First-principles data

compound & symmetry & case & functional & remark & result & experiment \\
\hline
HfNbGe$_{2}$ & P$\bar{6}$m2 & at a pressure of 5 GPa & HSE & - & electronic density of states near the Fermi level (within about 0.2 eV) 0.380 states/eV per atom; Fermi velocity averaged over the Fermi surface 6.880 10⁵ m/s & - \\
Li$_{2}$SrAsP & I4mm & - & SCAN0 & - & computed direct band gap 2.164 eV & - \\
CuCo$_{3}$Al$_{2}$ & P4/mmm & in the TiCo$_{3}$Al$_{2}$ lattice & GGA-PBEsol & - & computed E$_{gap}$ 0.00 eV & - \\
In$_{4}$Al$_{3}$P$_{2}$As$_{5}$ & R3m & - & r²SCAN & - & unit-cell parameter a 4.142 angstrom; c-axis length 71.27 angstrom; density 4.596 g/cm^3; average nearest-neighbour interatomic distance 2.496 angstrom & - \\
CrCo7 & P4/mmm & - & PBEsol+DMFT & - & computed E$_{gap}$ 0.00 eV & - \\
hexagonal zirconium monoxide & P$\bar{6}$2m & at a pressure of 5 GPa & mBEEF & - & volume 12.5 Å^3/atom & ZrO (Fm-3m) at ambient pressure: volume 12.33 Å³/atom (diffraction) \\
Co$_{4}$PtCu & P$\bar{6}$ & - & EAM (force field) & - & volume 11.5 Å^3/atom & - \\
Na$_{2}$BeGeP$_{2}$ & P3m1 & - & GGA-PBEsol & - & compression modulus 47 GPa & - \\
NdRu2CP & #63 & - & r²SCAN & - & electronic density of states near the Fermi level (within about 0.2 eV) 0.450 states/eV per atom; spin polarization near E$_{F}$ 16.32 %; largest on-site spin moment 2.748 Bohr magnetons & - \\
plutonium disilicide & I4$_{1}$/amd & - & GGA-PBEsol & not the ground state & electronic density of states near the Fermi level (within about 0.2 eV) 2.457 states/eV per atom; spin polarization near E$_{F}$ 78.03 %; largest on-site spin moment 4.812 Bohr magnetons & - \\
C$_{14}$H$_{24}$Ge$_{2}$ & C2/m & - & LDA & - & volume 9.0 Å^3/atom & - \\
Rb2Pb3Te5 & C2/m & - & r²SCAN & - & G$_{VRH}$ 8.06 GPa; Young's modulus E in the Hill approximation 20.79 GPa; polycrystalline Poisson's ratio ν (Hill average) 0.290; longitudinal sound speed in the polycrystalline material 2.176 km s⁻¹; transverse elastic wave velocity in the polycrystal 1.183 km s⁻¹; Θ$_{D}$ (elastic) 113.7 K & - \\